First-principles data

La$_2$NiVO$_6$ [No. 148] | DFT (PBEsol) | volume: 11.5 Å³/atom
In$_3$Te$_2$S$_2$ [No. 12], at the lattice parameters of Y$_3$Te$_2$S$_2$ | N12 | density of states within about 0.2 eV of the Fermi level: 0.271 states/eV per atom
TaNbVN$_3$ [No. 156], +0.5% (0001) biaxial strain | rev-vdW-DF2 | volume: 10.2 Å³/atom
HgN$_6$ [No. 14], +0.75% (100) biaxial strain | rev-vdW-DF2 | hole mass (harmonic mean over directions): 2.446 m_e | energy relative to the unstrained cell: -0.010 meV/atom | mean in-plane stress, positive in tension: 0.168 GPa
Sr2CuF6 [Cmce], -1% uniaxial strain along [100] | hybrid DFT (HSE06) | calculated band gap: 5.51 eV
La2Si2O7 [P21] | SevenNet-0 (machine-learned potential) | energy of formation: -3.07 eV/atom
V$_2$Ta$_3$Si$_4$ [No. 14] | DFT (r2SCAN) | density: 9.677 g/cm³ | mean distance to the nearest neighbour: 2.471 Å | lattice constant a: 6.514 Å | lattice constant b: 6.555 Å | lattice constant c: 6.482 Å | β of the conventional cell: 110.2 °
Hf [R-3m] | SevenNet-0 (machine-learned potential) | volume: 22.5 Å³/atom; vs experimental value: Hf (P63/mmc): volume = 22.35 Å³/atom (diffraction)
body-centered cubic Ag, at a pressure of 2.5 GPa | DFT (LDA) | volume: 15.8 Å³/atom; vs experimental value: Ag (Fm-3m) at ambient pressure: volume = 16.87 Å³/atom (diffraction)
KRuBi$_2$O$_6$ [No. 146], -2.4% (0001) biaxial strain | DFT (PBEsol) | lattice constant a: 5.628 Å | lattice constant c: 16.13 Å | density: 7.365 g/cm³ | mean distance to the nearest neighbour: 2.069 Å | shortest distance from Bi to its first shell of neighbours: 2.190 Å | longest distance from Bi to its first shell of neighbours: 2.491 Å
Gd2CrO6 [I-42m] | CHGNet 0.3.0 (machine-learned potential) (remark: without LO-TO splitting) | top optical phonon: 857 cm-1
VAu$_2$ [No. 63], +1.2% (010) biaxial strain | PBEsol+DMFT | largest lasting moment of a d shell in the paramagnet: 2.391 μB | largest instantaneous moment of a d shell: 2.832 μB
RhPd$_2$Pt$_2$ [No. 12], at the lattice parameters of RhNi$_2$Pt$_2$ | DFT (r2SCAN) | density of states within about 0.2 eV of the Fermi level: 1.522 states/eV per atom
Ni2SiGe [Fm-3m] | DFT (PBEsol) | density of states within about 0.2 eV of the Fermi level: 0.403 states/eV per atom | mean Fermi velocity: 6.354 10⁵ m/s
CeNF [No. 166], at the lattice parameters of ThNF | hybrid DFT (HSE06) | elastic constant C13: 20.72 GPa | elastic constant C33: 7.14 GPa | elastic constant C44: 53.82 GPa | Poisson's ratio (Hill average): 0.114 | longitudinal speed of sound in a polycrystal: 2.936 km/s | transverse speed of sound in a polycrystal: 1.938 km/s
CdH$_{12}$TeO$_9$ [No. 146], at a pressure of 1.5 GPa | HSE06+BSE | binding energy of the lowest direct exciton: 1.705 eV | energy of the lowest bright exciton: 4.330 eV | refractive index at 589 nm with excitons: 1.737